At the DFT (LDA) level, NaCl-type lithium bromide shows a VRH Poisson's ratio of 0.232, a v_L (polycrystal) of 4.040 km s⁻¹, a speed of sound (shear waves, polycrystal) of 2.385 km s⁻¹ and a Debye temperature from elastic wave velocities of 295.7 K. As measured, it has a Poisson's ratio of 0.256 (298 K, isotropic value quoted from compiled elastic data), a longitudinal speed of sound of 3.622 km/s (NaCl structure, polycrystal, derived from elastic constants and density, VRH average), a transverse speed of sound of 2.072 km/s (NaCl structure, polycrystal, derived from elastic constants and density, VRH average) and a Debye temperature of 249 K (NaCl structure, 298 K, from elastic constants).
At the DFT-PBE level, N substituting for C (site 2 of 5) in TiSi4C5 (space group R3m) (1 in 20) shows a substitutional energy of -0.91 eV.
At the DFT-PBEsol level, γ-nickel (110) (d_slab = 14.7 Å) shows a vacuum work function of 4.66 eV. In the lab, the (110) surface of Ni (Fm-3m) shows a work function of 5.04 eV (fcc, single crystal, (110) face, photoemission).
According to revTPSS, neutral antisite Ti on the Si sublattice in TiSiC2 (space group P3m1) (36-atom supercell, elemental reference states) (remark: doubtful: it includes the strain energy of another functional's geometry) has a defect formation enthalpy ΔH_f of -0.37 eV.
According to hybrid DFT (HSE06), rock-salt potassium chloride (001) (space group Fm-3m) (d_slab = 15.6 Å) has a theoretical electronic band gap of 6.25 eV. In experiments on bulk KCl (rock-salt, Fm-3m), the band gap is 8.5 eV (approximate).
At the PET-MAD-S 1.6 (machine-learned potential) level, HfTiV4H8 (space group I-4) shows an atomic volume of 7.7 Å3/atom.
According to DFT-PBEsol, the (11-20) surface of Hg2SSe (space group P3m1) (4.3 Å film) has a mean nearest-neighbour distance of 2.477 angstrom, a film thickness (nucleus to nucleus) of 2.727 angstrom and a shortest interatomic distance of 2.438 angstrom.
According to RPBE, PtNi3 (001) (space group C2/c) (d_slab = 7.3 Å) has a theoretical electronic band gap of 0.00 eV.
At the PET-OMat-S (machine-learned potential) level, Ni3ZnPt2 (space group C2/m) shows a formation energy of -0.18 eV per atom.
According to DFT (LDA), marcasite-type ruthenium diantimonide (010) (d_slab = 6.7 Å) has a theoretical electronic band gap of 0.00 eV. Experimentally, bulk RuSb2 (marcasite, Pnnm) has a band gap of 0.29 eV (single crystal, electrical resistivity).
According to DFT (r2SCAN), BaCa5 (space group C2/m) has an electronic DOS in a window of about ±0.2 eV centered on the Fermi energy of 1.170 states/eV per atom.
At the DFT-PBEsol level, the (10-10) surface of LaScO3 (space group P63/mmc) (12.9 Å film) shows a theoretical direct band gap of 3.100 eV. As measured, bulk LaScO3 (Pnma) has a band gap of 6.0 eV (onset of optical conductivity).
At the MACE-MPA-0 (machine-learned potential) level, ordered Hf0.5Ti0.5GeSi (space group F222) shows an incompressibility of 145 GPa.
According to DFT-PBEsol, the (001) surface of rock-salt ScN (space group Fm-3m) (8.9 Å film) has a surface formation energy of 1.35 J m⁻².
According to DFT-PBE, orthorhombic perovskite scandium aluminate (001) (d_slab = 7.5 Å) has an EA of 2.84 eV.
According to PET-OMat-S (machine-learned potential), the (110) surface of LiNi2Sn (space group Fm-3m) (6.4 Å film) has a surface formation energy of 1.08 J m⁻².
At the PBE+U level, a 2D sheet of MnPtSe3S shows a largest local magnetic moment (spin contribution) of 3.566 μB.
At the DFT (LDA) level, a neutral vacant Sr site in Sr2FeCoO6 (space group Fm-3m) (40-site supercell) shows a mean radial displacement of the defect's first coordination shell (positive outward) of 0.045 angstrom and a maximum displacement of a host atom from its unrelaxed position of 0.076 angstrom.
According to HSE06@PBE, Sb substituting for P in Ga4As3P (space group P-43m) (1 in 4) has a theoretical largest energy gap near the Fermi level of 1.411 eV and a theoretical energy gap between occupied and unoccupied states of 1.411 eV. In experiments on Ga4As3P (alloy, F-43m), the band gap is 1.72 eV (film, photoluminescence).
At the HSE06@PBE level, wurtzite cadmium sulphide (10-10) (space group P63mc) (d_slab = 7.1 Å) shows a theoretical electronic band gap of 2.49 eV. In the lab, bulk CdS (P63mc) shows a band gap of 2.45 eV (298 K).
At the DFT-PBE level, bcc indium shows an electronic DOS in a window of about ±0.4 eV centered on the Fermi energy of 0.496 states/eV per atom, a free-carrier plasma energy averaged over all directions of 9.893 eV and a bulk resistivity × MFP, directional mean of 7.516 10⁻¹⁶ Ω m². As measured, In (I4/mmm) has a plasma energy of 10.9 eV (unrestricted Drude plus two-Lorentz fit).
According to DFT-PBEsol, Ga at the Ge position in GeSi3C3Sn (space group P3m1) (site fraction 1/4) has an electronic DOS in a window of about ±0.4 eV centered on the Fermi energy of 0.152 states/eV per atom.
At the PET-OMat-S+D3(BJ) (machine-learned potential) level, In2Ga6Te2SbSe5 (space group Pm) (close dopant pair) shows a pairwise interaction energy ΔE_int (positive = repulsive) of 0.152 eV.
According to MS2, HfInC2 (space group P2/m) has a theoretical electronic band gap of 0.00 eV.